crystal; space group; case; theory; remark; result; experiment
CaSrZr2O6; P4/mmm; -; PBE; -; effective mass of electrons 0.52 m₀; -
Ba2BiNbO6; P4/mmm; pressure: 12 GPa; PBE; -; average volume per atom 15 Å³ per atom; -
Hf4CoIr3Sb4; P-43m; -; PBEsol; -; bulk modulus B0 167 GPa; -
AlTaO4; I-4m2; -; PBE; -; average volume per atom 12 Å³ per atom; AlTaO4 (C2/m): volume 11.73 Å³/atom (diffraction)
PbI2; -; sheet; PET-OMat-S (machine-learned potential); -; lowest zone-center optical phonon frequency (negative if imaginary) 53.46 cm^-1; -
LuNi2B2Ge; I4/mmm; -; PBE; -; density of states within about 0.2 eV of the Fermi energy 0.361 states/eV per atom; -
Sr2HfTiO6; Amm2; biaxially strained by +3% in the (001) plane; r2SCAN; doubtful; harmonic average of the effective mass of holes over crystal directions 1.571 m₀; -
PtNiCu2; Cm; -; PBE; doubtful; net magnetization 0.1 μ_B/atom; -
HfTiIr2Si4; Pm; -; rVV10; -; theoretical bandgap energy 0.0 eV; -
CsLuTi2O6; Amm2; -; PBE; -; harmonic average of the effective mass of holes over crystal directions 1.868 m₀; -
Pb2ZrSnO6; Amm2; -1.5% biaxial strain in the (100) plane; PBE; -; effective mass of electrons 0.30 m₀; -
4H-ZnS; P63mc; -; vdW-DF-cx; -; average volume per atom 19 Å³ per atom; volume 19.81 Å³/atom (4-layer polytype, diffraction)
Ca2FeMoO6; P21/c; biaxially strained by +3% in the (010) plane; PBEsol; doubtful; "a-axis lattice constant 5.452 Å; lattice parameter b 5.214 Å; cell parameter along the c axis 9.453 Å; ρ_calc 4.946 g/cm³; mean nearest-neighbour distance 2.021 Å; shortest O–neighbor distance in the first coordination shell 1.913 Å"; Ca2FeMoO6 (P21/c): b = 5.522 Å (295 K, powder diffraction, on the paper's own axes)
VNbO4; I-4m2; antiferromagnetic order between adjacent (110) planes; PBEsol; -; "ρ_calc 4.902 g/cm³; mean nearest-neighbour distance 1.971 Å"; -
Al4AsP3; P-43m; -; PBE; -; static k value 11; -
CaAu2O4; I41/a; fixed SrAu2O4 cell; HSE06@PBE; -; theoretical bandgap energy 3.2 eV; -
trigonal tellurium; -; -1.5% [1-100] uniaxial strain; PBE+D3(BJ); -; "a-axis lattice constant 4.266 Å; cell parameter along the c axis 5.998 Å; ρ_calc 6.659 g/cm³; mean nearest-neighbour distance 2.917 Å; shortest Te–neighbor distance in the first coordination shell 2.917 Å; d_max from Te to its first coordination shell 2.922 Å"; "unstrained Te (hexagonal (trigonal symmetry), P3121): a = 4.45, c = 5.91 Å; unstrained Te (hexagonal-rhombohedral, P3121): density 6.24 g/cm³ (293 K)"
InScN2; P-4m2; -; SCAN; -; theoretical bandgap energy 1.6 eV; -
NaH2As3O9; P-1; +0.5% biaxial strain in the (001) plane; r2SCAN+rVV10; -; effective mass of electrons 0.51 m₀; -
aluminum nitride; -; pressure: 3 GPa; r2SCAN+D4; -; effective mass of electrons 0.32 m₀; -
spinel cadmium aluminate; -; +1.6% [001] uniaxial strain; PBEsol+D3(BJ); doubtful; harmonic average of the effective mass of holes over crystal directions 0.987 m₀; -
GaAlBN3; P3m1; -; r2SCAN; -; "lowest zone-center optical phonon frequency (negative if imaginary) 146.5 cm^-1; ε∞ (isotropic average) 4.843"; -
HfMoN2; P-6m2; biaxially strained by -4.5% in the (0001) plane; PBE; -; average volume per atom 12 Å³ per atom; -
L12 yttrium trialuminide; -; -; r2SCAN; -; bulk modulus B0 82 GPa; -
Hf3CN2; P21/m; biaxially strained by +2% in the (001) plane; PBEsol; -; "density of states within about 0.4 eV of the Fermi energy 0.256 states/eV per atom; ΔE vs. the undeformed cell 15.28 meV per atom; direction-averaged in-plane stress σip (positive for tension) 10.47 GPa"; -
GeBi2Te4; -; free-standing 2D crystal, biaxial strain ε∥ = +1.6%; PBEsol; without LO-TO splitting; highest-frequency Γ mode without LO–TO splitting 171 cm^-1; -
gallium arsenide; -; -; LDA; -; harmonic average of the effective mass of holes over crystal directions 0.064 m₀; hole mass 0.5 m_e (298 K)
Hf3Zr2C5; R-3m; shear strain of +5.4% between the [0001] and [1-100] directions; PW91; -; density of states within about 0.2 eV of the Fermi energy 0.139 states/eV per atom; -
GeSiO4; P-421m; +1.5% uniaxial strain along [001]; HSE06@PBE; -; theoretical direct band gap 4.778 eV; -
Pb3C2Ge; P3m1; -; rev-vdW-DF2; -; average volume per atom 23 Å³ per atom; -
Na2MnNiO3; P212121; -; PBE+U; -; net magnetization 0.0 μ_B/atom; -
W3VS8; P-6m2; -; r2SCAN; -; net magnetization 0.1 μ_B/atom; -